First-principles data

Task: estimate the HSE06 result for Au2CuGa2 (space group Fmm2).
Answer: computed Eg 0.00 eV

Q: What does HSE06 give for a thin (001)-oriented layer of Nb2Co7 (about 12 Å thick)?
A: The computed Eg is 0.00 eV.

Q: What does r²SCAN give for Sc substituting for Zr (site 1 of 2) in Zr3Ir2NiZn2Ga (space group Cm) (1 in 9)?
A: The density of states within about 0.4 eV of the Fermi energy is 0.623 states/eV per atom.

Task: estimate the r2SCAN+D3(BJ) result for a Ru-for-Mg substitution in geikielite (MgTiO3) (space group R-3, rhombohedral) (1 in 8).
Answer: substitution energy 5.58 eV

Task: estimate the SevenNet-l3i5 (machine-learned potential) result for Mg4Pb4TeS3Se4 (space group P1).
Answer: bulk modulus B0 45 GPa

Task: estimate the LDA result for a (100)-oriented CaRh2Al2 surface (space group P4/nmm, tetragonal) (6.4 Å film).
Answer: density of states within about 0.2 eV of the Fermi energy 0.463 states/eV per atom

Q: What does SevenNet-l3i5 (machine-learned potential) give for Pb2SnSTeSe (space group Cm)?
A: The E_f is -0.45 eV atom⁻¹.

Q: What does PBEsol give for a (111)-oriented β-Co surface (10.0 Å film) (remark: doubtful)?
A: The E_MAE (easy axis > 0) is 0.030 meV atom⁻¹ and the MCA energy per film area (positive: easy axis, negative: easy plane) is 0.464 mJ/m².

Q: What does DD-r2SCANH give for a Te-for-Nb substitution (6-fold site) in hexagonal perovskite Ba5Nb4O15 (1 in 4)?
A: The computed largest energy gap near the Fermi level is 2.238 eV, the computed occupied-unoccupied gap is 1.845 eV, the total spin moment ms of the cell is 1 μ_B and the maximum atom-resolved spin moment is 0.267 μ_B.
When undoped Ba5Nb4O15 (P-3m1) is measured, the band gap is 3.59 eV (powder, UV-vis diffuse reflectance).

Q: What does r²SCAN give for lautite (CuAsS)?
A: The a-axis length is 11.34 Å, the lattice constant b is 3.770 Å and the lattice parameter c is 5.409 Å.
As measured, it has a = 11.356, b = 3.754, c = 5.453 Å (diffraction, on the paper's own axes).

Q: What does r²SCAN give for the (100) surface of TlAlPo2 (space group I4/mcm) (8.6 Å film)?
A: The computed Eg is 0.88 eV.

Q: What does B3PW91 give for a neutral native Te interstitial in CsLaTe2 (space group P63/mmc, hexagonal) (32-atom cell)?
A: The computed largest energy gap near the Fermi level is 2.443 eV and the computed occupied-unoccupied gap is 2.443 eV.

Task: estimate the LDA result for a (100)-oriented TiNbSb surface (space group P4/nmm, tetragonal) (8.8 Å film).
Answer: computed Eg 0.00 eV

Task: estimate the r²SCAN result for a neutral Mg vacancy (next to 8 Mg and 4 Pt) in Mg5Pt2 (space group P-1, triclinic) (28-atom cell).
Answer: density of states within about 0.4 eV of the Fermi energy 0.341 states/eV per atom

Q: What does r²SCAN give for a (110)-oriented Cd3HgSe4 surface (space group Pmn21, orthorhombic) (11.3 Å film)?
A: The conduction band minimum below the vacuum level is 4.44 eV.

Q: What does HSE06 give for Ta12SnAu3 (space group Fm-3, cubic)?
A: The density of states within about 0.4 eV of the Fermi energy is 0.570 states/eV per atom and the ΔE_mix vs. Pm-3n Ta3Sn and Pm-3n Ta3Au is -12.02 meV atom⁻¹.